TaLaN2O (space group Fmmm) by AM05 => calculated minimum vertical band gap 0.782 eV [experimental value: TaLaN2O (alloy, Imma): band gap 2.0 eV (optical measurement)]
MoCrO6 (space group P2_1/m) by HSEsol => calculated minimum vertical band gap 3.018 eV
Pb2ScSbO6 (space group P4/mmm), -3% uniaxial strain along [110] by SCAN => calculated minimum vertical band gap 2.407 eV
SnTi2Pb3O9 (space group P4mm), +1.5% biaxial strain in the (001) plane, other dimensions held by HSE => calculated minimum vertical band gap 3.378 eV
SiCO4 (space group P2_1), +1.6% biaxial strain in the (010) plane by GGA-PBEsol => calculated minimum vertical band gap 6.447 eV
W3MoTe8 (space group P-6m2), -2.4% uniaxial strain along [11-20] by HSE06@PBE => calculated minimum vertical band gap 1.527 eV
GeSi4 (space group Cm) by rev-vdW-DF2 => calculated minimum vertical band gap 0.923 eV
TiF2Br2 (space group Cmmm), -1% biaxial strain in the (010) plane by LDA => calculated minimum vertical band gap 0.384 eV
BeZn3S4 (space group P3m1), +2% biaxial strain in the (11-20) plane, other dimensions held by PBE0@PBE => calculated minimum vertical band gap 4.258 eV
Zn2SSe (space group Cm) by GGA-PBE => calculated minimum vertical band gap 1.647 eV
In2Ga3AlP6 (space group Cm), +3% uniaxial strain along [010], other dimensions held by PBE0@PBE => calculated minimum vertical band gap 2.436 eV
Sc2SeTe2, freestanding sheet by HSE => calculated minimum vertical band gap 2.042 eV
Zn3CdTe4 (space group P3m1) by HSE06@PBE => calculated minimum vertical band gap 1.536 eV
Na4SrTe2F2 (space group P4/mmm) by PBE+D2 => calculated minimum vertical band gap 0.859 eV
cubic perovskite CaSnO3 (space group Pm-3m) by GW (G₀W₀@PBE) => calculated minimum vertical band gap 4.467 eV
PbSrRb2Br6 (space group P2_1/c), -3.6% uniaxial strain along [100] by PBE0@PBE => calculated minimum vertical band gap 3.990 eV
Na3As (space group P6_3/mmc) by GGA-PBEsol (remark: doubtful: the gap is so narrow that the bands may be crossed or inverted) => calculated minimum vertical band gap 0.126 eV
Ge2In2O5 (space group P-3m1) by HSE06@PBE => calculated minimum vertical band gap 1.340 eV
2H-GaCuO2 by HSEsol => calculated minimum vertical band gap 3.760 eV [experimental value: GaCuO2 (Pna21): band gap 1.47 eV (powder, diffuse reflectance absorption edge)]
Ti2BiLiO6 (space group R3), +1% biaxial strain in the (0001) plane by HSE => calculated minimum vertical band gap 4.152 eV
CdMgSe2 (space group R3m), -1% biaxial strain in the (10-10) plane by r²SCAN => calculated minimum vertical band gap 1.855 eV
Al4PAs3 (space group Pmm2), +2.25% biaxial strain in the (001) plane, other dimensions held by HSE06@PBE => calculated minimum vertical band gap 2.043 eV
4H-SiC, +1% uniaxial strain along [0001], other dimensions held by HSE06@PBE => calculated minimum vertical band gap 4.370 eV [experimental value: unstrained SiC (3C, F-43m): smallest direct gap 6.0 eV (298 K)]
TiS2, sheet by HSE03 => calculated minimum vertical band gap 0.941 eV
GeSi6 (space group R3m) by GGA-PBE => calculated minimum vertical band gap 1.202 eV
Au2O3 (space group Fdd2) by HSE06@PBE => calculated minimum vertical band gap 2.638 eV
TiSn2SiO8 (space group Cmm2) by PBE0 => calculated minimum vertical band gap 4.513 eV
Be4MgSSe4 (space group Imm2) by r²SCANh => calculated minimum vertical band gap 3.543 eV
Sn2SSe (space group Amm2), at 1 GPa by PBE0@PBE => calculated minimum vertical band gap 1.287 eV
GeSi2O6 (space group C2), on the lattice of TiSi2O6 by LDA => calculated minimum vertical band gap 4.482 eV
InAl2Sb3 (space group P3m1), +1% uniaxial strain along [0001], other dimensions held by HSE06@PBE => calculated minimum vertical band gap 1.267 eV
anatase TiO2 (space group I4_1/amd) by GFN1-xTB (tight binding) => calculated minimum vertical band gap 1.776 eV [experimental value: smallest direct gap 3.98 eV (anatase, experiment quoted from earlier work)]